Computed values

* HfSn3S8 in R-3m: HSE06@PBE theoretical E_g 1.54 eV
* GaAlAsSb in R3m, uniaxially strained by +1.5% along [0001], zero transverse strain: HSE06@PBE theoretical E_g 0.95 eV
* ordered InP0.5As0.5 in I-42d, uniaxially strained by +1.5% along [001], zero transverse strain: PBE theoretical E_g 0.00 eV
* In2GaAlP4 in R3m, on the lattice of In2GaAlAs4: r²SCANh theoretical E_g 1.30 eV; vs experimental value: unstrained Al0.25Ga0.25In0.5P (alloy, F-43m): band gap = 2.25 eV (disordered alloy, at direct-indirect crossover composition)
* CsBr in Fm-3m, in the CsCl lattice: GW (G₀W₀@PBE) theoretical E_g 6.93 eV; vs experimental value: unstrained CsBr (Pm-3m): band gap = 7.3 eV
* La3Y3TaNbS14 in P1: HSE06@PBE theoretical E_g 2.11 eV
* 1T-SnSe2 in P-3m1: HSE06@PBE theoretical E_g 1.24 eV; vs experimental value: band gap = 1.0 eV (1T layered hexagonal (trigonal), optical absorption)
* GaBNP in P3m1: HSE06@PBE theoretical E_g 1.37 eV
* SnPbZrTiO6 in Imm2, +2.4% biaxial strain in the (001) plane, other dimensions held: r2SCAN theoretical E_g 1.94 eV
* CdSnO2 in P4/nmm, under 6 GPa pressure: PBE theoretical E_g 0.00 eV
* TiBr2, nanosheet, uniaxial strain of +1.2% parallel to the shortest primitive vector: LDA theoretical E_g 0.20 eV
* Na3AgS2 in Ibam, -0.5% isotropic strain within the (001) plane: RPBE theoretical E_g 2.23 eV
* NbRuCuAl in Pmmm, +2.4% (001) biaxial strain, out-of-plane dimension fixed: r2SCAN theoretical E_g 0.00 eV
* YScO3 in P6_3/mmc, uniaxially strained by +1.6% along [1-100], zero transverse strain: PBE theoretical E_g 3.19 eV; vs experimental value: YScO3 (phase not stated): band gap = 5.8 eV (film, co-sputtered on Ge)
* Mg2ZnO3 in P-3m1, -1% isotropic strain within the (0001) plane: GW (G₀W₀@PBE) theoretical E_g 5.64 eV
* CuSn in P4/mmm: r2SCAN theoretical E_g 0.00 eV
* Sr2MnO3Cl in P4/nmm, AFM, alternating (100) planes: PBEsol theoretical E_g 0.00 eV
* half-Heusler ScPdSb in F-43m, +1.5% biaxial strain in the (110) plane: HSEsol theoretical E_g 0.34 eV; vs experimental value: unstrained ScPdSb (F-43m): band gap = 0.23 eV
* GaAlAsP in Cm, -1.5% uniaxial deformation along [100]: LDA (remark: doubtful: the result may owe much to the strain of another method's geometry) theoretical E_g 1.30 eV
* ordered Sn0.5Si0.5C in P-4m2: GW (G₀W₀@PBE) theoretical E_g 1.69 eV
* BaPbZr2O6 in Pmm2, strained +6.75% in shear between [001] and [100]: PBE theoretical E_g 3.29 eV
* GaTaO4 in P1: HSE06@PBE theoretical E_g 5.89 eV; vs experimental value: GaTaO4 (P2/c): band gap = 4.61 eV (powder, diffuse reflectance)
* Au2In5 in I4/mmm, under 8 GPa pressure: TPSS theoretical E_g 0.00 eV
* Ba2TiSnO6 in P4/mmm: PBE theoretical E_g 1.90 eV